First-principles data

At the r2SCAN+rVV10 level, a substitutional strontium impurity at the barium site in BaH5O3Cl in P4/nmm (site fraction 1/4) shows an energy of substitution of 0.2 eV.

According to HISS, a sheet of Re2SSeTe2 in P-1 (3 layers) has a computed minimum vertical band gap of 1.667 eV and a hole effective mass mh* harmonically averaged over directions of 1.025 mₑ.

In experiments on AgAlO2 (R-3m), a = 2.89, c = 18.27 Å (3-layer polytype, powder). According to r2SCAN, delafossite AgAlO2 in R-3m has a cell length a of 2.880 Å and a unit-cell edge length c of 18.39 Å.

According to PBEsol+DMFT, the (001) surface of TiCu4 in Pnma (6.4 Å film) has a largest screened d-shell local moment in the paramagnetic phase of 0.231 μB, a largest instantaneous d-shell moment m_inst of 1.698 μB and a mass enhancement factor of 1.162.

According to HSE06, a substitutional fluorine impurity at the nitrogen site in anti-NiAs-type NbN (x_F = 25%) has a DOS within ~0.4 eV of EF of 0.432 states/eV per atom.

At the r2SCAN+rVV10 level, Re substituting for Pt in 1T-PtS2 in P-3m1 (1 in 9) shows a total magnetic moment per cell of 3.001 μB and a maximum local spin moment of 2.257 μB.

According to r2SCAN, the (11-20) facet of InGeGaTe3 in P3m1 (slab thickness = 6.3 Å) has an electron affinity (EA) of 4.4 eV.

According to MS-PBEl, a neutral missing cadmium atom (next to 1 S and 3 Se) in ordered Mg0.5Cd0.5S0.5Se0.5 in Pm (relative to the pure elements, supercell of 32 atoms) (remark: doubtful: it includes the strain energy of another functional's geometry) has an E_f of 3.3 eV.

According to PBEsol, the (1 1 0) facet of VIr2Zn in P4/mmm (slab thickness = 3.9 Å) has a vacuum work function of 4.9 eV.

At the LDA level, neutral antisite sulfur on the tin sublattice (next to 3 S and 3 Se) in ordered Sn0.5Ge0.5S0.5Se1.5 in P3m1 (relative to the pure elements, supercell of 36 atoms) (remark: doubtful: it includes the strain energy of another functional's geometry) shows an E_f of 1.8 eV.

According to r2SCAN, CaIrO4 in P21/c has a DOS within ~0.4 eV of EF of 0.451 states/eV per atom, a spin polarization around the Fermi energy of 45.10 % and a maximum local spin moment of 0.415 μB.

At the r2SCAN level, the (100) surface of ScAlGe in P4/nmm (3.9 Å film) shows a DOS within ~0.2 eV of EF of 0.763 states/eV per atom.

At the PBEsol level, VMnFeGa in F-43m shows an average volume per atom of 11 Å³ per atom.

According to r2SCAN, Co2AlSi in Fm-3m has a B0 of 221 GPa.

According to PBEsol, MgHfSn2 in R-3m has a Debye temperature from elastic wave velocities of 254.3 K.

At the HSE06 level, Mn3TeO8 in P2 shows a maximum local spin moment of 3.536 μB.